{"compound": "CrMo", "space_group": "Fd-3m", "method": "PBEsol", "bulk modulus [GPa]": 271}
{"compound": "Ti2TaSi2", "space_group": "P4/mbm", "method": "HSE06", "remark": "without LO-TO splitting", "top optical phonon [cm-1]": 468}
{"compound": "L12 Fe3Ge", "system": "-2% [111] uniaxial strain", "method": "HSE06", "calculated band gap [eV]": 0.0}
{"compound": "α-SnS", "space_group": "Pnma", "system": "-0.75% [010] uniaxial strain", "method": "r2SCAN", "lowest optical phonon at the zone centre (negative if imaginary) [cm⁻¹]": 38.02}
{"compound": "stannite-type Cu2CdSnTe4", "system": "+0.75% [100] uniaxial strain", "method": "r2SCAN+rVV10", "volume [Å³/atom]": 30}
{"compound": "Ir4PdAuZn6", "space_group": "I4/mmm", "system": "+2% uniaxial strain along [001]", "method": "r2SCAN+SOC", "density of states within about 0.4 eV of the Fermi level [states/eV per atom]": 0.458, "energy relative to the unstrained cell [meV/atom]": 2.057, "uniaxial stress, positive in tension [GPa]": 2.161}
{"compound": "Ga5P4Sb", "space_group": "R3m", "system": "P = 1.5 GPa", "method": "PET-MAD-S 1.6 (machine-learned potential)", "volume [Å³/atom]": 21}
{"compound": "CsB2NbO6", "space_group": "R-3m", "method": "MACE-MPA-0 (machine-learned potential)", "remark": "without LO-TO splitting", "top optical phonon [cm-1]": 1165}
{"compound": "Ni2CuAl", "space_group": "P4/mmm", "method": "WC", "density of states within about 0.2 eV of the Fermi level [states/eV per atom]": 0.249}
{"compound": "Au2ZnSb", "space_group": "R3m", "method": "rev-vdW-DF2", "volume [Å³/atom]": 21}
{"compound": "delafossite CuInO2", "space_group": "R-3m", "method": "BEEF-vdW", "remark": "without LO-TO splitting", "top optical phonon [cm-1]": 618, "lab value": "highest zone-centre phonon = 678 cm⁻¹ (3-layer polytype, powder, Raman)"}
{"compound": "GaAl4As5", "space_group": "I-4m2", "system": "on the lattice of GaAl4P5", "method": "LDA", "calculated band gap [eV]": 1.1}